Calculated properties

Calculations on an iodine-for-chlorine substitution (site 2 of 2) in orthorhombic Cs4Cl3Br (Cmmm, orthorhombic) (1 in 12) with hybrid DFT (HSE06) yield a theoretical largest energy gap near the Fermi level of 5.264 eV and a theoretical highest occupied to lowest unoccupied eigenvalue gap of 5.264 eV.

Calculations on the neutral copper interstitial in orthorhombic CrSCl (Pmmn, orthorhombic) (24-atom cell) with hybrid DFT (HSE06) yield a theoretical largest energy gap near the Fermi level of 1.108 eV, a theoretical highest occupied to lowest unoccupied eigenvalue gap of 0.000 eV, a net spin magnetic moment per cell of 25 μB and a maximum site-projected spin moment of 3.249 μB.

As measured, BaGe2 (Pnma) has a band gap of 1.0 eV (orthorhombic). With revM11, we obtain for orthorhombic BaGe2 a theoretical largest energy gap near the Fermi level of 5.064 eV and a theoretical highest occupied to lowest unoccupied eigenvalue gap of 5.064 eV.

Calculations on an indium-for-thallium substitution in rhombohedral TlAgNa2F6 (R3, rhombohedral) (1 in 4) with hybrid DFT (HSE06) yield a theoretical largest energy gap near the Fermi level of 2.849 eV and a theoretical highest occupied to lowest unoccupied eigenvalue gap of 2.849 eV.

With TM, we obtain for Mg2CdTeO6 (R3) a theoretical largest energy gap near the Fermi level of 2.212 eV and a theoretical highest occupied to lowest unoccupied eigenvalue gap of 2.212 eV.

Calculations on a hafnium-for-lutetium substitution in monoclinic Ti2Lu2O7 (C2/m, monoclinic) (1 in 6) with hybrid DFT (HSE06) yield a theoretical largest energy gap near the Fermi level of 4.094 eV, a theoretical highest occupied to lowest unoccupied eigenvalue gap of 0.913 eV, a net spin magnetic moment per cell of 1 μB and a maximum site-projected spin moment of 0.327 μB.

When undoped Mg2SiO4 (forsterite, Pnma) is measured, the band gap is 7.8 eV. With hybrid DFT (HSE06), we obtain for an indium-for-silicon substitution in trigonal Mg2SiO4 (P-3m1, trigonal) (12.5% In) a theoretical largest energy gap near the Fermi level of 3.797 eV, a theoretical highest occupied to lowest unoccupied eigenvalue gap of 2.092 eV, a net spin magnetic moment per cell of 1 μB and a maximum site-projected spin moment of 0.844 μB.

With DFT-LDA, we obtain for a selenium-for-beryllium substitution in orthorhombic BeSiN2 (12.5% Se) a theoretical largest energy gap near the Fermi level of 1.646 eV and a theoretical highest occupied to lowest unoccupied eigenvalue gap of 1.646 eV.

Calculations on chalcopyrite SnMgSb2 with hybrid DFT (HSE06) yield a theoretical largest energy gap near the Fermi level of 1.053 eV and a theoretical highest occupied to lowest unoccupied eigenvalue gap of 1.053 eV.

Calculations on a nitrogen-for-oxygen substitution (site 2 of 3) in monoclinic MoZrO5 (C2/c, monoclinic) (10% N) with SCAN0 (remark: doubtful) yield a theoretical largest energy gap near the Fermi level of 3.205 eV.

With hybrid DFT (HSE06), we obtain for a germanium-for-aluminum substitution in tetragonal NbAlO4 (I41md, tetragonal) (1 in 6) a theoretical largest energy gap near the Fermi level of 2.377 eV, a theoretical highest occupied to lowest unoccupied eigenvalue gap of 0.994 eV, a net spin magnetic moment per cell of 1 μB and a maximum site-projected spin moment of 0.508 μB.

When undoped In2S3 (beta, tetragonal, I41/amd) is measured, the band gap is 2.0 eV (single crystal, optical absorption). With DFT (PBEsol), we obtain for an iridium-for-indium substitution in corundum-type In2S3 (1 in 12) a theoretical largest energy gap near the Fermi level of 0.294 eV and a theoretical highest occupied to lowest unoccupied eigenvalue gap of 0.294 eV.